Computed values

Mo2TaN3 (space group P-3m1), at 1.5 GPa by PBEsol => unit-cell parameter a 3.085 Å, lattice constant c 7.349 Å, crystallographic density Dx 11.37 g cm⁻³, ⟨dNN⟩ 2.153 Å, mean Ta-site bond distance (CN = 6) 2.143 Å
D0a TaNi₃, -3.6% uniaxial strain parallel to [001] by PBEsol => unit-cell parameter a 4.240 Å, b lattice parameter 5.111 Å, lattice constant c 4.331 Å, crystallographic density Dx 12.63 g cm⁻³, ⟨dNN⟩ 2.455 Å, minimum distance from Ni to its nearest neighbors 2.442 Å [experiment: TaNi3 (Pmmn): a = 4.24, b = 5.1, c = 4.52 Å (diffraction, on the paper's own axes)]
orthorhombic Tm₃CoGa₈Ge₂ (space group Pmmm) by PBE => unit-cell parameter a 4.034 Å, b lattice parameter 4.230 Å, lattice constant c 15.47 Å
monoclinic ZrS₂ (space group P2₁/c), (001) plane strained biaxially by +2.4% by PBEsol => unit-cell parameter a 6.189 Å, b lattice parameter 6.498 Å, lattice constant c 6.175 Å, crystallographic density Dx 4.225 g cm⁻³, ⟨dNN⟩ 2.551 Å, minimum distance from Zr to its nearest neighbors 2.525 Å [experiment: unstrained ZrS2 (C6 (CdI2 type), P-3m1): density 3.87 g/cm³ (298 K)]
tetragonal NbW₃ (space group P4/mmm) by PBEsol => unit-cell parameter a 4.492 Å, lattice constant c 3.177 Å, crystallographic density Dx 16.69 g cm⁻³, ⟨dNN⟩ 2.751 Å, minimum distance from W to its nearest neighbors 2.751 Å, maximum distance from W to its first-shell neighbors 2.751 Å
monoclinic In₁₀GaSn (space group C2), (001) plane strained biaxially by -1.2% by PBE => unit-cell parameter a 11.40 Å, b lattice parameter 5.688 Å, lattice constant c 10.37 Å, crystallographic density Dx 6.909 g cm⁻³, ⟨dNN⟩ 3.283 Å, minimum distance from Ga to its nearest neighbors 3.257 Å
ScZr2TaO8 (space group I-4) by PBE => unit-cell parameter a 5.091 Å, lattice constant c 10.52 Å, crystallographic density Dx 6.536 g cm⁻³, ⟨dNN⟩ 2.018 Å
orthorhombic Na₂CdFeF₇ (space group Imma) by PBE+U => unit-cell parameter a 7.654 Å, b lattice parameter 10.92 Å, lattice constant c 7.817 Å
cubic CsPbBr₃ (space group Pm3̄m) by PBEsol => unit-cell parameter a 5.866 Å, crystallographic density Dx 4.770 g cm⁻³, ⟨dNN⟩ 3.176 Å [experiment: a = 5.874 Å (perovskite, high-temperature form); CsPbBr3 (orthorhombic, Pnma): density 4.86 g/cm³]
GaBP2 (space group R3m), -1% uniaxial strain along [0001] by PBEsol => unit-cell parameter a 3.516 Å, lattice constant c 17.41 Å, crystallographic density Dx 3.809 g cm⁻³, ⟨dNN⟩ 2.062 Å, minimum distance from B to its nearest neighbors 1.947 Å, maximum distance from B to its first-shell neighbors 2.113 Å
orthorhombic K₇MnAs₄ (space group Pmn2₁) by PBE => unit-cell parameter a 10.37 Å, b lattice parameter 9.140 Å, lattice constant c 8.387 Å
Co2SiGe (space group P4/mmm), -2% uniaxial strain along [110] by PBEsol => unit-cell parameter a 4.036 Å, lattice constant c 2.774 Å, crystallographic density Dx 8.046 g cm⁻³, ⟨dNN⟩ 2.448 Å, minimum distance from Co to its nearest neighbors 2.448 Å, maximum distance from Co to its first-shell neighbors 2.448 Å
monoclinic MgCdZnO₃ (space group Cm), at 8 gigapascals by PBEsol => unit-cell parameter a 10.91 Å, b lattice parameter 3.258 Å, lattice constant c 4.618 Å, crystallographic density Dx 5.577 g cm⁻³, ⟨dNN⟩ 1.967 Å
Tm4Mn2FeC6 (space group C2/m) by PBE => unit-cell parameter a 7.494 Å, b lattice parameter 5.806 Å, lattice constant c 8.374 Å, ∠(a, c) of the conventional cell 95.40 degrees
α-Ga2O3 (space group R-3c), +2% uniaxial strain along [0001] by PBEsol => unit-cell parameter a 4.983 Å, lattice constant c 13.73 Å, crystallographic density Dx 6.326 g cm⁻³, ⟨dNN⟩ 1.936 Å, minimum distance from Ga to its nearest neighbors 1.936 Å, maximum distance from Ga to its first-shell neighbors 2.088 Å [experiment: unstrained Ga2O3 (alpha, R-3c): density 6.44 g/cm³; unstrained Ga2O3 (α (corundum type), R-3c): a = 4.979, c = 13.429 Å (297 K, X-ray diffraction)]
filled skutterudite NaCo₄Sb₁₂ by PBE => unit-cell parameter a 9.174 Å